chalcopyrite CuGaS₂ (I4̄2d, no. 122), temperature: 300 by HSE06 hybrid DFT => lattice thermal conductivity along the most conductive direction at room temperature from the Boltzmann transport equation with HSE06 10.18 W/m-K, isotropic average of κ_l at room temperature in the absence of isotopic disorder (HSE06 Boltzmann transport calculation) 9.44 W/m-K, 4ph share of the total scattering rate of heat-carrying phonons at room temperature (HSE06 phonon BTE) 13.7 %, κ-weighted median phonon MFP (HSE06, BTE, 300 K) 189.5 nm, lattice contribution to the a-axis thermal conductivity at room temperature (HSE06 + BTE) 8.99 W/m-K, lattice contribution to the thermal conductivity along b at room temperature (Boltzmann transport, HSE06 hybrid functional) 8.99 W/m-K; vs experiment: thermal conductivity 9.3 W/(m K) (295 K)
calcite-type InBO3 (R-3c), temperature: 300 by HSE06 hybrid DFT => lattice thermal conductivity along the most conductive direction at room temperature from the Boltzmann transport equation with HSE06 16.06 W/m-K, isotropic average of κ_l at room temperature in the absence of isotopic disorder (HSE06 Boltzmann transport calculation) 16.16 W/m-K, 4ph share of the total scattering rate of heat-carrying phonons at room temperature (HSE06 phonon BTE) 4.7 %, κ-weighted median phonon MFP (HSE06, BTE, 300 K) 51.4 nm, lattice contribution to the a-axis thermal conductivity at room temperature (HSE06 + BTE) 15.95 W/m-K, lattice contribution to the thermal conductivity along b at room temperature (Boltzmann transport, HSE06 hybrid functional) 15.95 W/m-K
monoclinic O4 Pb1 Zr1 (P2/c, no. 13), temperature: 900, bands: hse06, carriers: electrons, doping: 19 by strained cells' stresses (r2SCAN) => AMSET input longitudinal modulus 232 GPa
cubic Ni1 S3 Y4 (Pm3̄m, no. 221) by r2SCAN meta-GGA => B_0 91 GPa
tetragonal Al8 Mn4 Sm1 (I4/mmm, no. 139) by r2SCAN+DMFT at 600 K with a fixed double counting, paramagnetic, with an assumed rate for phonons => DMFT-calculated specific electrical resistance at 600 K 113 uOhm cm
monoclinic Pb1 S3 (P2₁/m, no. 11) by r2SCAN+rVV10 => crystallographic density D_x 4.73 g/cm3, E_hull (compound itself excluded from the hull) 82 meV/atom, cohesive energy E_c 3.34 eV/atom
monoclinic Mg3 Rh1 Y1 (P2₁/m, no. 11) by r2SCAN meta-GGA => shear modulus 21 GPa, modulus of elasticity 56 GPa
rhombohedral C2 Ti1 V2 (R3̄m, no. 166) by r2SCAN meta-GGA => magnetization M 0.0 μB/atom
rhombohedral La1 S2 Tl1 (R3̄m, no. 166) by HSE06 hybrid DFT => calculated smallest valence-to-conduction band separation at the same k-point 3.19 eV
tetragonal P4 Si3 (I4̄2m, no. 121), temperature: 300 by HSE06 hybrid DFT => lattice thermal conductivity along the most conductive direction at room temperature from the Boltzmann transport equation with HSE06 38.20 W/m-K, isotropic average of κ_l at room temperature in the absence of isotopic disorder (HSE06 Boltzmann transport calculation) 35.43 W/m-K, 4ph share of the total scattering rate of heat-carrying phonons at room temperature (HSE06 phonon BTE) 3.6 %, κ-weighted median phonon MFP (HSE06, BTE, 300 K) 156.2 nm, lattice contribution to the a-axis thermal conductivity at room temperature (HSE06 + BTE) 33.42 W/m-K, lattice contribution to the thermal conductivity along b at room temperature (Boltzmann transport, HSE06 hybrid functional) 33.42 W/m-K
Ta₂AlC MAX phase (P6₃/mmc, no. 194) by Ziman's formula (on r2SCAN's electron-phonon coupling, with PBEsol's spin-orbit correction) => r2SCAN phonon-limited temperature coefficient of resistivity α at room temperature with any correction for spin-orbit coupling 0.410 % per K
orthorhombic ordered IrSn₀.₅Si₀.₅ (Pmmn, no. 59) by r2SCAN meta-GGA => spectral width of the hyperbolic region 0.00 eV, CIELAB chroma 3, CIELAB L* 76, a* value 0.00, CIELAB yellow-blue coordinate b* 3, lowest principal plasma energy 4.35 eV
Na2PbO3 (C2/c), temperature: 300, mass of: Na, mass: 6.9 by Boltzmann equation in r2SCAN, with Na's mass set to 6.9 => average lattice thermal conductivity at room temperature (BTE, r2SCAN) with the atomic mass of one element changed 3.99 W/m-K, largest principal value of the r2SCAN BTE lattice thermal conductivity tensor at room temperature with the mass of one element artificially altered 4.72 W/m-K, lattice thermal conductivity along the least conductive direction at room temperature (BTE, r2SCAN, one element's atomic mass modified) 3.06 W/m-K, r2SCAN-BTE phonon thermal conductivity anisotropy factor (highest/lowest direction) at room temperature after changing the atomic mass of one element 1.54, orientationally averaged lattice thermal conductivity κ_l at room temperature with monoisotopic elements and mass substitution on one species (Peierls–Boltzmann equation, r2SCAN) 3.99 W/m-K, average phonon linewidth-to-frequency ratio at room temperature from the r2SCAN Boltzmann transport equation with the mass of one element modified 4.32 %
orthorhombic Ba1 Co1 O5 Y2 (Pnma, no. 62) by r2SCAN+U => magnetization M 0.0 μB/atom
Zn3Al2SeS5 (Cm), temperature: 300 by HSE06 hybrid DFT => lattice thermal conductivity along the c axis at room temperature (BTE, HSE06) 9.08 W/m-K
LuFe4Al8 (I4/mmm) by r2SCAN meta-GGA => magnetization M 0.5 μB/atom
cubic Ge1 Ni4 O8 Ti1 (F4̄3m, no. 216) by Boltzmann equation in r2SCAN+U => coherence fraction κ_C/κ_L at room temperature (r2SCAN+U, BTE) 1.70 %, mean fractional phonon linewidth ⟨Γ/ω⟩ at room temperature from r²SCAN+U 1.1 %
monoclinic Mn1 O4 Sb1 (P2₁/c, no. 14) by r2SCAN meta-GGA => B_0 209 GPa
tetragonal Cu5 Ga1 P1 (P4/mmm, no. 123) by G₀W₀@r2SCAN => G0W0 quasiparticle lifetime of electrons 2 eV above the Fermi level 12.6 fs, G₀W₀ IMFP for 2 eV electrons 10.0 nm, G₀W₀ IMFP for 5 eV electrons 3.0 nm, G0W0 hole lifetime at 2 eV 12.3 fs, inelastic mean free path (IMFP) of 2 eV holes from G₀W₀ 3.4 nm
tetragonal Ge1 Hf3 O8 (I4̄2m, no. 121) by r2SCAN+rVV10 => B_0 235 GPa
hexagonal Ga1 Hf3 N2 (P6₃/mmc, no. 194) by r2SCAN meta-GGA => crystallographic density D_x 12.44 g/cm3, E_hull (compound itself excluded from the hull) 52 meV/atom, cohesive energy E_c 6.68 eV/atom, total DOS at the Fermi energy 0.36 per eV per atom
tetragonal Bi1 Ga2 Se4 (P4/nnc, no. 126), temperature: 900, bands: hse06, carriers: electrons, doping: 19 by r2SCAN's bands fitted to HSE06's (without spin-orbit coupling) => HSE06 band gap of the band structure used 2.65 eV
Li2PbGeO4 (I-42m) by r2SCAN meta-GGA => crystallographic density D_x 6.14 g/cm3, E_hull (compound itself excluded from the hull) 35 meV/atom, cohesive energy E_c 4.53 eV/atom
tetragonal Ag3 Sc4 Zn1 (P4/mmm, no. 123) by DFT (PBEsol) => B_0 90 GPa
pyrochlore Y₂Ti₂O₇ (Fd3̄m, no. 227) by HSE06 hybrid DFT => calculated bandgap 4.5 eV
orthorhombic In2 P4 Sr3 (Pnnm, no. 58), temperature: 600, carriers: holes, doping: 19 by r2SCAN meta-GGA => AMSET hole mobility along the second-best axis at 600 K 10 cm² V⁻¹ s⁻¹, polar optical phonon (POP) fraction of intrinsic hole scattering at 600 K 97 %, Fröhlich scattering rate for holes in the pristine material at 600 K 181.4 per ps, hole mobility at p = 10¹⁹ cm⁻³ and 600 K (AMSET) 12 cm² V⁻¹ s⁻¹, AMSET electrical conductivity at 600 K for a hole concentration of 10¹⁹ cm⁻³ 20 S/cm, AMSET best-axis power factor S²σ at optimal hole doping at 600 K 9.0 μW/(cm K²)
Sc2N (I41/amd) by r2SCAN, for the best-conducting or the mean polarisation (remark: above a zero of ε1 at 0.45 eV that is too damped to count) => energy ħω_pl of the lowest plasma resonance (highest-conductivity or mean polarisation) 12.39 eV
ScFeB4 (Pbam) by r2SCAN meta-GGA => B_0 241 GPa
Na6CdCl8 (Fm-3m) by r2SCAN meta-GGA => E_f -2.0 eV/atom
TiB (Pnma) by r2SCAN meta-GGA => ρ(300 K) for 8 nm × 8 nm wire (r2SCAN, SOC-corrected where applicable) 14.8 uOhm cm, Drude momentum relaxation time of electrons at room temperature in r2SCAN, with any spin-orbit coupling correction included 15.5 fs, phonon-limited electrical resistivity at 77 K from the Ziman formula 0.73 uOhm cm, Drude plasma frequency from r2SCAN, SOC-corrected where applicable 4.48 eV, r2SCAN phonon-limited temperature coefficient of resistivity α at room temperature with any correction for spin-orbit coupling 0.467 % per K, resistivity along the most resistive direction divided by that along the least resistive (r²SCAN, any spin-orbit correction included) 2.56
monoclinic Cu2 S2 Si1 Te2 Zn1 (C2, no. 5) by HSE06 hybrid DFT => calculated smallest valence-to-conduction band separation at the same k-point 1.63 eV
orthorhombic Ga1 S6 Sm3 (Cmc2₁, no. 36) by HSE06 hybrid DFT (remark: 4f levels left out) => calculated smallest valence-to-conduction band separation at the same k-point 3.01 eV, bandgap calculated with spin–orbit coupling (SOC) 2.93 eV